Calculated properties

tetragonal Ba₂F₂ClI in P4mm, tetragonal / PBEsol (remark: without LO-TO splitting) / highest optical phonon frequency at Γ: 274 cm⁻¹
Bi2Sb2SeTe5 in R3m, -2.25% biaxial strain in the (0001) plane / PBE+D3(BJ) / strain along the (0001) plane normal: 2.469 %
bcc In / PW91 / density of states N(E) averaged over approximately EF ± 0.2 eV: 0.452 states/eV per atom / Fermi-surface average of vF: 15.16 10⁵ m/s
rhombohedral CsBe₂BO₃F₂ in R32, rhombohedral / PBE / mean atomic volume: 14.2 Å³/atom; vs lab value: volume = 13.58 Å³/atom (293 K, diffraction)
cubic CsLiTa₂O₆ in Fm-3m, cubic / HSE06@PBE / calculated band-gap energy: 3.90 eV
monoclinic WHf₂TiS₅Se₃ in Pm, monoclinic / r2SCAN+D3(BJ) / mean distance d_avg of the 6 nearest atoms from the Ti site: 2.496 Å
rhombohedral NaAsF₄ in R-3m, rhombohedral / PET-MAD-S 1.6+D3(BJ) (machine-learned potential) / second-order elastic constant C44: 35.54 GPa / Voigt-Reuss-Hill Poisson ratio ν_VRH: 0.362 / longitudinal wave velocity of the polycrystalline aggregate: 4.978 km/s / transverse elastic wave velocity in the polycrystal: 2.314 km/s / Debye temperature from elastic constants: 334.8 K
rhombohedral YSc₂InN₄ in R3m, rhombohedral / PW91 / directionally averaged hole effective mass (harmonic mean): 0.425 m_e
orthorhombic CdHg₂ZnTe₄ in Pmm2, orthorhombic, -2.4% [001] uniaxial strain / r2SCAN / strain energy: 1.611 meV/atom / uniaxial stress σ (positive in tension): -0.606 GPa
Ag2BrI in R3m / B3LYP / calculated direct gap Eg,dir: 2.484 eV
ZrTa3N4 in R-3m, at 2 GPa / PBEsol / density of states N(E) averaged over approximately EF ± 0.2 eV: 0.411 states/eV per atom
monoclinic SnSi₅Ge₆ in Cm, monoclinic, -0.5% [010] uniaxial strain / GFN1-xTB (tight binding) / calculated direct gap Eg,dir: 0.454 eV
In2BAlSbAs3 in Cm / MACE-MPA-0 (machine-learned potential) / formation energy from the elements: 0.06 eV/atom
monoclinic InGaSe₃ in Cm, monoclinic / PBE / average electron effective mass: 0.18 m_e
cubic Fe in Im-3m, cubic / PBE / mean atomic volume: 11.5 Å³/atom; vs lab value: volume = 11.73 Å³/atom (diffraction)
rhombohedral Li₈PbO₆ in R-3, rhombohedral, biaxially strained by -3% in the (11-20) plane, cell otherwise fixed / PBEsol / average electron effective mass: 0.74 m_e